[DFT-PBE] Ba9SrTi10O30 (space group P4): cell length a = 8.897 angstrom, cell parameter along the c axis = 8.367 angstrom
[BLYP] VMgLiO4 (space group Cmcm): high-frequency dielectric constant = 3.51
[BLYP] Nb4AlC3 (space group P63/mmc): heat of formation = -0.52 eV/atom
[BEEF-vdW, with its ensemble's spread] MnP-type PtSi: heat of formation = -0.59 eV/atom; vs lab value: formation enthalpy = -120 kJ/mol (298.15 K)